Cu15Al4 (P4/mmm) by r2SCAN -> DOS within ~0.4 eV of EF 0.288 states/eV per atom
tetragonal SrTiO3 (I4/mcm) by rigid-ion Morse (force field) (remark: doubtful) -> atomic volume 12.1 Å³/atom; vs measured: volume = 11.84 Å³/atom (diffraction)
cubic BaPtP (P2_13), neutral vacant P site, 24-atom cell, from the pure elements by PW91 (remark: doubtful: it includes the strain energy of another functional's geometry) -> E_form 2.94 eV
monoclinic GaAl2B2N5 (Cm) by PBEsol -> K0 248 GPa
epsilon-tantalum(III) nitride (P-62m), neutral vacant Ta site (3-fold site), 36-atom cell, Ta-rich by PBE -> E_form 4.24 eV
monoclinic ordered Mg0.375Zn0.625O (Pm) by PBE -> a 7.737 Å, lattice parameter b 3.299 Å, lattice parameter c 7.738 Å
theta-aluminum(III) oxide (C2/m), (100) slab, 11.5 Å film by HSE06 -> computed minimum vertical band gap 6.317 eV; vs measured: bulk Al2O3 (α, R-3c): band gap = 8.8 eV (300 K)
HfZrN2 (R-3m), (10-10) surface, 5.5 Å film by PBEsol -> work function Φ 3.94 eV
Ti2SiGe (C2/m) by PBE -> DOS within ~0.2 eV of EF 0.521 states/eV per atom
rhombohedral Cs2CdSeSO6 (R3m) by LDA -> atomic volume 17.3 Å³/atom
monoclinic ordered Mg0.25Cd0.25Zn0.5S (Cm), (010) slab, 5.9 Å film by r2SCAN -> electron affinity (EA) 3.34 eV
ordered W0.5Mo0.5, (010) slab, about 9 Å thick ({110} on the underlying cubic axes) by LDA -> work function Φ 4.98 eV
strontium dihydride, (111) slab, about 10 Å thick by RPBE -> IP 3.94 eV
cubic CoPtAgAl (F-43m), (110) slab, 8.6 Å film by PBEsol (remark: doubtful) -> magnetic moment per atom 0.33 Bohr magnetons per atom
scheelite calcium wolframate, (001) slab, 11.5 Å film by PBE -> electron affinity (EA) 3.63 eV
trigonal HfNbN2 (P3m1), neutral vacant Nb site, 36-atom cell, from the pure elements by PBE -> E_form 2.74 eV